Calculated properties

BaH2 (Fm-3m) | PET-OMAD-S (machine-learned potential) (remark: without LO-TO splitting) | ω_max(Γ): 766 1/cm
alpha-Ti (P63/mmc), at 6 GPa | PBEsol (remark: without LO-TO splitting) | ω_max(Γ): 222 1/cm
delafossite AlCuO2 (R-3m), -1% biaxial strain in the (0001) plane | PBEsol (remark: without LO-TO splitting) | ω_max(Γ): 760 1/cm; vs experimental value: unstrained AlCuO2 (rhombohedral delafossite, R-3m): highest zone-centre phonon = 767.2 cm⁻¹ (Raman spectroscopy)
WHfC (P3m1) | r2SCAN (remark: without LO-TO splitting) | ω_max(Γ): 644 1/cm